Calculated properties

When Nb₅Ga₄ (P6₃/mcm, no. 193) is calculated with DFT (r2SCAN), the average volume per atom is 16.6 Å3/atom. Experimentally, Nb5Ga4 (P63/mcm) has a volume of 16.60 Å³/atom (diffraction).

When Ba2ScNbO6 (P4/mmm) is calculated with DFT (r2SCAN), the magnetization M is 0.00 μB/atom.

When Li2PbZnO4 (Pmn21) is calculated with r2SCAN+rVV10, the theoretical density is 6.05 g/cm3, the energy above the lowest-energy combination of other phases is 26 meV/atom and the E_coh is 4.04 eV/atom.

We ran DFT (r2SCAN) on ThCr2Si2-type PrNi₂As₂ and found that its theoretical density is 8.06 g/cm3, its energy above the lowest-energy combination of other phases is 22 meV/atom and its DOS(E_F) is 0.39 per eV per atom.

When NaLaTi2O6 (P21/m) (compare: structure) is calculated with DFT (PBEsol), the volume calculated with the PBEsol functional is 12.09 Å3/atom and the E_f (PBEsol) is -3.085 eV/atom.

We ran DFT (r2SCAN) on the (010) surface of Ta3Ru2CuSn3 (Cc) and found that its electron work function is 4.32 eV.

When K₂CuNbSe₄ (Fddd, no. 70) is calculated with r2SCAN+rVV10, the magnetization M is 0.00 μB/atom.

We ran DFT (r2SCAN) on CsBi₂F₇ (P2₁, no. 4) (no spin) and found that its ΔH_f is -2.66 eV/atom.

When LaLuCu₄ (P6/mmm, no. 191) is calculated with DFT (r2SCAN), the ΔH_f is -0.23 eV/atom.

We ran DFT (r2SCAN) on CaCo₃ (R3̄m, no. 166) and found that its ΔH_f is 0.12 eV/atom.

We ran DFT (r2SCAN) on ScCo2Si2 (I4/mmm) and found that its theoretical density is 5.43 g/cm3, its energy above the lowest-energy combination of other phases is -59 meV/atom, its E_coh is 5.28 eV/atom and its DOS(E_F) is 0.42 per eV per atom.

When Zn3S2F2 (C2/c) is calculated with hybrid DFT (HSE06), the theoretical band gap is 3.83 eV.